DFT results

Compound & Symmetry & Case & Functional & Computed bandgap energy [eV] & experimental value \\
\hline
Cu3O & P42/nnm, #134 & - & HSE06 & 0.9 & - \\
MgZn2P2 & P-3m1, #164 & - & HSE06 & 1.2 & - \\
Cu12Ti4SiO16 & I23, #197 & - & HSE06 & 3.3 & - \\
ZnWN2 & P-6m2 & no spin & HSE06 & 0.0 & - \\
TlSb2I3 & C2/m, #12 & - & HSE06 & 0.8 & - \\
PtVO4 & C2/m & - & r2SCAN+U & 1.0 & - \\
Sr7Sn2Bi2 & R-3m, #166 & - & HSE06 & 1.1 & - \\
B3 MgTe & - & - & r²SCAN & 3.1 & band gap 3.6 eV \\
delafossite CuRhO2 & - & - & HSE06 & 2.3 & band gap 1.9 eV (3-layer polytype, powder, absorption edge in diffuse reflectance) \\
shcherbinaite (V2O5) & - & - & an optimally tuned hybrid & 3.5 & optical gap 2.47 eV (orthorhombic alpha-V2O5, powder, UV-Vis absorption) \\
Ag3Cd3Ga11Te20 & R3, #146 & - & HSE06 & 1.8 & - \\
Al2Mo3O12 & Ia-3d & - & HSE06 & 5.2 & - \\